Relaxed structures from a DFT study of vanadium (V, which isn't a vacancy) on Be's site in BeO (P63mc)

They can include metastable forms and reference structures, such as a clean host or a free molecule. Learned potentials proposed many of the starting structures, and made any amorphous part.

A periodic cell (Be51O52V, charge -4, atomic moments summing to 2.5 μB), relaxed in r2SCAN with forces of up to 0.51 eV/Å left:
104
Lattice="6.7271 6.991 0 -2.6908 9.3213 0 4.0363 2.3303 8.741" pbc="T T T"
Be 1.298 3.468 0.12
Be 5.739 6.486 0.14
Be -1.677 8.83 0.128
Be -0.438 11.019 0.14
V 0.018 1.542 0.189
O 4.037 3.86 1.656
O 0.014 6.195 1.657
O 2.698 6.212 1.66
O 1.359 8.523 1.657
O 4.007 8.531 1.666
O 2.729 10.864 1.655
O 5.385 10.913 1.671
O 4.029 13.209 1.655
O 1.374 3.928 1.761
O 5.339 6.165 1.754
O -1.293 8.466 1.752
O 0.095 10.856 1.753
Be -1.386 10.114 2.047
O 6.637 8.59 2.135
Be 2.697 3.079 2.208
Be 4.017 5.406 2.174
Be 1.359 5.451 2.173
Be 0.025 7.742 2.174
Be 5.349 7.74 2.24
Be 2.686 7.755 2.168
Be 1.379 10.068 2.168
Be 4.069 10.084 2.168
Be 6.739 10.131 2.236
Be 2.692 12.417 2.163
Be 5.389 12.448 2.17
Be 4.047 14.77 2.203
O 1.345 5.459 3.839
O 0.024 7.75 3.85
O 2.691 7.762 3.834
O 1.374 10.063 3.83
O 4.06 10.08 3.825
O 2.697 12.413 3.82
O 5.388 12.437 3.825
O 4.039 14.754 3.843
O 2.694 3.097 3.863
O 4.018 5.406 3.85
O 5.316 7.724 3.923
O 8.103 7.739 3.898
O 6.722 10.172 3.92
Be 6.732 8.538 4.313
Be 2.703 10.837 4.346
Be 4.055 13.212 4.349
Be 1.339 3.906 4.376
Be 4.034 3.864 4.38
Be 2.681 6.215 4.356
Be 5.379 6.197 4.386
Be 1.353 8.527 4.374
Be 4.03 8.527 4.41
Be 0.001 10.836 4.359
Be 5.38 10.887 4.404
Be 6.731 13.208 4.38
Be 5.4 15.541 4.37
O 2.689 10.816 5.942
O 4.081 13.216 5.941
O 4.044 3.874 6.006
O 2.665 6.229 5.966
O 5.417 6.2 5.992
O 1.344 8.521 6.007
O 4.022 8.525 6.031
O 6.73 8.552 6.008
O 5.36 10.873 6.021
O 8.053 10.903 5.984
O 6.728 13.203 6.009
O 5.404 15.519 6.006
O 6.742 17.835 5.979
Be 2.65 3.073 6.507
Be 4.042 5.478 6.505
Be 2.765 12.379 6.462
Be 8.071 12.431 6.549
Be 2.691 7.765 6.582
Be 5.399 7.753 6.614
Be 8.074 7.764 6.598
Be 1.346 10.084 6.553
Be 4.024 10.089 6.627
Be 6.714 10.089 6.576
Be 5.374 12.416 6.618
Be 4.061 14.743 6.56
Be 6.724 14.749 6.564
O 3.01 12.242 7.929
O 3.979 5.724 8.01
O 9.143 9.989 8.016
O 8.061 17.018 8.147
O 6.799 5.42 8.152
O 7.998 7.692 8.18
O 2.656 7.792 8.213
O 5.397 7.806 8.201
O 4.112 10.02 8.193
O 6.711 10.09 8.21
O 5.526 12.362 8.181
O 8.085 12.447 8.181
O 6.741 14.743 8.204
Be 4.075 8.542 8.706
Be 6.732 8.505 8.695
Be 5.354 10.867 8.698
Be 8.067 10.864 8.708
Be 6.721 13.182 8.719
Be 9.426 13.206 8.722
Be 5.369 15.538 8.705
Be 8.07 15.551 8.723

A periodic cell (Be51O52V, charge -5), relaxed in DD-RSH-CAM:
104
Lattice="6.7271 6.991 0 -2.6908 9.3213 0 4.0363 2.3303 8.741" pbc="T T T"
Be 1.238 3.493 0.105
Be 5.707 6.525 0.15
Be -1.717 8.898 0.165
Be -0.521 11.03 0.176
V -0.025 1.567 0.253
O 4.049 8.538 1.607
O 5.408 10.886 1.601
O 0.023 6.201 1.674
O 2.715 6.231 1.681
O 1.369 8.526 1.671
O 2.742 10.85 1.661
O 1.361 13.156 1.682
O 4.051 13.175 1.665
O 1.466 3.992 1.794
O 5.338 6.064 1.775
O -1.296 8.44 1.759
O 0.107 10.861 1.756
Be 0.16 3.074 1.865
Be 5.474 7.664 1.909
Be -1.413 10.122 1.86
Be 2.718 3.077 2.237
Be 4.015 5.383 2.204
Be 1.38 5.477 2.206
Be 0.024 7.749 2.196
Be 2.723 7.769 2.166
Be 1.376 10.071 2.184
Be 4.103 10.071 2.163
Be 2.708 12.4 2.176
Be 5.417 12.41 2.171
Be 4.057 14.733 2.229
O 6.671 8.583 2.302
O 2.699 7.776 3.831
O 1.381 10.066 3.844
O 4.071 10.079 3.817
O 2.706 12.406 3.831
O 5.395 12.428 3.824
O 2.701 3.086 3.884
O 4.009 5.398 3.868
O 1.348 5.476 3.856
O 0.027 7.75 3.87
Be 6.717 8.547 3.918
O 4.047 14.737 3.864
O 5.315 7.706 3.986
O 8.116 7.724 3.991
O 6.734 10.174 4.001
Be 1.319 3.892 4.382
Be 4.03 3.86 4.383
Be 2.683 6.228 4.353
Be 5.389 6.217 4.4
Be 1.355 8.535 4.377
Be 4.069 8.516 4.407
Be -0.021 10.829 4.394
Be 2.714 10.829 4.352
Be 5.414 10.86 4.404
Be 4.065 13.202 4.361
Be 6.734 13.207 4.385
Be 5.39 15.554 4.408
O 4.04 3.874 5.994
O 5.406 6.182 6.016
O 2.653 6.252 5.954
O 1.335 8.538 6.02
O 4.012 8.537 6.042
O 9.435 8.523 6.016
O 2.692 10.823 5.952
O 5.353 10.878 6.032
O 8.057 10.921 5.995
O 4.078 13.201 5.955
O 6.729 13.21 6.016
O 5.391 15.498 6.051
O 6.723 8.54 6.165
Be 2.638 3.088 6.491
Be 4.023 5.478 6.476
Be 2.753 12.384 6.46
Be 8.069 12.437 6.54
Be 2.687 7.788 6.564
Be 5.414 7.765 6.621
Be 8.034 7.771 6.623
Be 1.339 10.106 6.572
Be 4.036 10.088 6.623
Be 6.706 10.058 6.558
Be 5.382 12.406 6.616
Be 4.042 14.731 6.58
Be 6.715 14.754 6.579
O 2.945 12.281 7.933
O 3.912 5.689 7.97
O 9.143 10.044 7.994
O 6.747 5.412 8.182
O 7.984 7.674 8.219
O 2.644 7.83 8.199
O 5.362 7.785 8.232
O 4.134 10.026 8.186
O 6.695 10.084 8.22
O 5.538 12.352 8.173
O 8.082 12.454 8.179
O 6.731 14.746 8.22
O 8.052 17.063 8.178
Be 6.712 8.488 8.697
Be 4.08 8.564 8.718
Be 5.361 10.869 8.701
Be 8.003 10.852 8.661
Be 6.72 13.177 8.725
Be 9.399 13.28 8.664
Be 5.342 15.526 8.734
Be 8.056 15.578 8.738
